DFT results

Formula  Space group  System  Theory  Result  measured
BHS  P3m1, No. 156  -  r²SCAN  theoretical density 1.79 g cm⁻³; E_coh per atom 4.21 eV/atom  -
LaIr3Sn4  P4/mmm  no spin  r²SCAN  bulk modulus 131 GPa  -
Ce2Mg3Al7C8  P3m1, No. 156  -  r²SCAN  V/N 12.7 Å^3/atom  -
MgVO2  R-3m, No. 166  -  r2SCAN+rVV10  ΔE_f -2.65 eV/atom  -
YbPtIn  Pnma, No. 62  -  GGA-PBE  magnetic moment per atom 0.00 μB per atom  -
GdCrF6  Fm-3m, No. 225  -  GGA-PBE  theoretical density 3.75 g cm⁻³; energy above the convex hull of competing phases -4 meV atom⁻¹; E_coh per atom 5.20 eV/atom  -
Zr3Cr2Ga3  P63/mcm  -  GGA-PBEsol  ΔE_f -0.35 eV/atom  -
SrPb3  Pm-3m  -  r²SCAN  V/N 31.3 Å^3/atom  SrPb3 (P4/mmm): volume = 30.84 Å³/atom (diffraction)
Sb2Te2Se  R-3m, No. 166  -  r2SCAN+D4  theoretical density 6.18 g cm⁻³; energy above the convex hull of competing phases 39 meV atom⁻¹  -
Sc3ZrAs3S  P4/mmm, No. 123  -  r²SCAN  V/N 19.8 Å^3/atom  -
RbAlGe3O8  P42/m, No. 84  -  r2SCAN+rVV10  V/N 10.5 Å^3/atom  -
ScCoSi2  Pnma, No. 62  -  GGA-PBE  theoretical density 4.73 g cm⁻³; energy above the convex hull of competing phases 19 meV atom⁻¹; E_coh per atom 5.30 eV/atom; DOS at the Fermi level 0.22 per eV per atom  -
KVTcO5  C2/c  -  r2SCAN+U  largest site-resolved magnetic moment 1.28 Bohr magnetons; net magnetization 0.00 T; lowest energy among non-FM spin configurations, referenced to FM -268 meV per magnetic atom  -
Na2Ti2TeO8  C2/m, No. 12  -  r2SCAN+rVV10  bulk modulus 81 GPa  -
Os2TiGe  Fm-3m  -  HSE  calculated minimum direct band gap 0.68 eV  -
TaMn2B4  Immm, No. 71  -  GGA-PBE  largest site-resolved magnetic moment 1.86 Bohr magnetons; net magnetization 0.74 T; magnitude of the spin polarisation of the Fermi-level density of states 31 %; lowest energy among non-FM spin configurations, referenced to FM 31 meV per magnetic atom  -
LaPtAs  I4/mmm, No. 139  -  GGA-PBE  V/N 22.6 Å^3/atom  -
ReSeI  I-4m2, No. 119  -  optB86b-vdW  V/N 24.0 Å^3/atom  -
AcTh2PS4  P212121, No. 19  -  HSE  calculated E_g 1.37 eV  -
Zr2Rh3Si  R-3m, No. 166  -  r²SCAN  ΔE_f -0.94 eV/atom  -
TaTcO4Cl4  Cmm2, No. 35  spin polarization neglected  vdW-DF3-opt2  theoretical density 3.90 g cm⁻³  -
Rb2FeGaO4  Pc, No. 7  -  r2SCAN+U  largest site-resolved magnetic moment 3.77 Bohr magnetons; net magnetization 0.00 T; lowest energy among non-FM spin configurations, referenced to FM -10 meV per magnetic atom  -
Ta2MnB2  P4/mbm, No. 127  -  GGA-PBE  magnetic moment per atom 0.00 μB per atom  -
Y2PdSi3  P6/mmm, No. 191  -  r²SCAN  magnetic moment per atom 0.00 μB per atom  -